Fe3 Pd1 in P4/mmm, No. 123 | r²SCAN | volume 13 Å³ per atom; vs lab value: Fe3 Pd1 (Pm-3m): volume 13.91 Å³/atom (diffraction)
Ca3 Ni13 Sr1 in R3m, No. 160 | r²SCAN | volume 15 Å³ per atom
Mg7Be8InS16 in P1, gap: own, wavelength: 589, thickness: 500 | r²SCAN | calculated height of the onset of absorption above the band gap 0.29 eV | calculated Kane energy of the transition across the least direct gap 0.04 eV | refractive index at 589 nm 2.37 | birefringence at 589 nm 0.426
Li2CdTe2 in P3m1, (0001) surface | r2SCAN+rVV10 | surface energy 0.3 J/m²
ordered Mg0.4Cd0.2Zn0.4S in Pmm2, No. 25 | r²SCAN | volume 22 Å³ per atom
O6 Th1 Zr2 in C2/m, No. 12 | HSE06, of the electrons alone, at long wavelengths | birefringence 0.077 | refractive index 1.980
W3MoS8 in P-6m2 | r2SCAN+D4 | shear modulus 40 GPa | Young's modulus 98 GPa
Li17 Mg18 Ni4 in I4/mmm, No. 139, (001) surface plane, spin polarization neglected | GGA-PBEsol | surface energy 0.4 J/m²
nickel metavanadate in C2/m, No. 12, (11-2) surface plane | r2SCAN+U+rVV10 | surface energy 1.1 J/m²
Al26 B54 U1 in P6/mmm, No. 191 | r²SCAN (remark: the magnetic order is undecided) | magnetic moment 0.0 μB per atom
Co1 Pd1 in Cmcm, No. 63, (061) surface plane | RPBE | work function 4.6 eV
dimorphite (tetraarsenic trisulfide) in Pnma, No. 62 | HSE06 | calculated least direct gap 2.71 eV
Ca1 O3 Pd1 in P2_1/m, No. 11 | the study of doping limits (r2SCAN, against HSE06's band edges) | p-type doping limit above the valence-band top -0.24 eV | n-type doping limit below the conduction-band bottom -0.03 eV
Sb2 Sc3 Te1 in Immm, No. 71 | r2SCAN+rVV10 | volume 25 Å³ per atom
Ca1 Mg4 N4 Zn1 in P6_3/mmc, No. 194 | r²SCAN | volume 13 Å³ per atom
ordered AcAs0.25P0.75 in Pm-3m, No. 221 | r2SCANh | calculated band gap 0.8 eV
ordered ZrGe0.5Si0.5Te in P-4m2, No. 115, (001) surface plane | r²SCAN | surface energy 0.1 J/m²
Bi13 O20 in I23, No. 197 | r²SCAN | volume 17 Å³ per atom; vs lab value: volume 16.32 Å³/atom (diffraction)
Cd3TeSe2 in Fdd2 | derived from a search for surface states (r2SCAN+rVV10) (remark: may differ on a face or cut of like energy) | share of the crystal's semilocal gap that the face keeps 100 %
Cs1 Hf4 Se2 Ta2 Te2 in P-4m2, No. 115 | r2SCAN+rVV10 | volume 27 Å³ per atom
Cl2 Cs2 Pd1 Rb2 Te2 in Cmmm, No. 65, point defect H_{i} | r2SCAN+rVV10, against HSE06's band edges | defect's donor level, below the conduction-band bottom 0.54 eV | defect's acceptor level, above the valence-band top 1.05 eV | defect's deepest level, from the nearer band edge 0.54 eV | formation energy of interstitial H⁺ at the valence-band top 1.21 eV
Cd1 O6 Pb1 Te1 in P321, No. 150 | r²SCAN | volume 13 Å³ per atom
ordered BeSe0.5S0.5 in I-42d, No. 122 | HSE06+D3 | calculated least direct gap 3.58 eV | calculated band gap with spin-orbit coupling 3.49 eV | density 3.57 g/cm³ | energy above competing phases 9 meV/atom
pyrophanite (manganese titanate) in R-3, No. 148 | HSE06 | formation energy -2.8 eV per atom; vs lab value: formation enthalpy -1358.6 kJ/mol (pyrophanite, 298.15 K)
Fe3 H2 O12 Si4 in P1, No. 1 | r2SCAN+U+rVV10 | formation energy -2.4 eV per atom; vs lab value: Fe3 H2 O12 Si4 (Fe-talc): formation enthalpy -4799 kJ/mol (298 K)
ordered Sn0.5Si0.5F3 in R-3, No. 148, (11-26) surface plane | r2SCAN+rVV10 | surface energy 0.3 J/m²
K2BaAu4 in R-3m | r²SCAN | volume 36 Å³ per atom
Ba2AuO3 in Immm | r2SCAN+rVV10 | density 7.92 g/cm³ | energy above competing phases 54 meV/atom | cohesive energy 4.87 eV/atom | states at Fermi level 0.07 per eV per atom
osmium dioxide in Pa-3, No. 205 | r²SCAN | magnetic moment 0.0 μB per atom
LiBa24N8F23 in Cm | r2SCANh | volume 23 Å³ per atom
Ca1 Ir1 Sn2 in Immm, No. 71 | rev-vdW-DF2 | magnetic moment 0.0 μB per atom
LiCuO2 in I41/amd | r2SCAN+U | bulk modulus 95 GPa